DFT results

PET-OMAD-S+D3(BJ) (machine-learned potential) gives anorpiment (diarsenic trisulfide) [P-1] a V/N of 21.3 Å3/atom. In experiments on As2S3 (P-1), the volume is 24.42 Å³/atom (diffraction).
DFT-LDA gives Au9InSn2 [P-6m2] (+1.5% biaxial strain in the (0001) plane) a DOS near E<sub>F</sub> (about ±0.4 eV) of 0.347 states/eV per atom.
evGW0@r²SCAN predicts that alpha-antimony tritelluride has a theoretical band gap of 0.36 eV. As measured, Sb2Te3 (R-3m) has a band gap of 0.3 eV (tetradymite, 298 K).
r²SCAN+D3(BJ) gives CH<sub>2</sub>P<sub>4</sub> [P1] a theoretical band gap of 1.52 eV.
r2SCAN meta-GGA predicts that Nb3W [Immm] has a density ρ of 11.03 g/cm3, a mean NN distance of 2.794 Å, a cell length a of 3.252 Å, a b-axis length of 4.595 Å, a unit cell dimension c of 9.318 Å and an average nearest-neighbor distance at the 14-coordinate Nb site of 3.017 Å.
HSE06 hybrid DFT gives Mg<sub>2</sub>GdAu [I4/mmm] a theoretical band gap of 0.00 eV.
vdW-DF2 gives SnSb<sub>4</sub>Se<sub>7</sub> [P-3m1] a V/N of 31.7 Å3/atom.
CHGNet 0.3.0 (machine-learned potential) predicts that LiNbO3-type zinc metastannate [R3c] has a V/N of 11.8 Å3/atom.
PET-OMat-S (machine-learned potential) gives Ba<sub>6</sub>Mo<sub>2</sub>N<sub>6</sub>O [R-3] a G<sub>Hill</sub> of 25.94 GPa, a VRH Young's modulus of 67.06 GPa, a second-order elastic constant C<sub>11</sub> of 102.2 GPa, a second-order elastic constant C<sub>12</sub> of 38.73 GPa, a second-order elastic constant C<sub>13</sub> of 36.51 GPa and a second-order elastic constant C<sub>33</sub> of 67.45 GPa.
rSCAN predicts that HfFeGe [P6<sub>3</sub>/mmc] (remark: doubtful: it includes the strain energy of another functional's geometry) has a formation energy from the elements of -0.31 eV/atom.
rVV10 predicts that SrCoSb [P63/mmc] (on the lattice of SrPdSb) has a DOS near E<sub>F</sub> (about ±0.2 eV) of 1.699 states/eV per atom, a spin polarization around the Fermi energy of -71.78 % and a largest local spin magnetic moment μ<sub>spin</sub> of 1.238 Bohr magnetons.
OFR2 gives BeCd<sub>3</sub>Zn<sub>6</sub>S<sub>10</sub> [Pm] (remark: doubtful: it includes the strain energy of another functional's geometry) a formation energy from the elements of -0.84 eV/atom.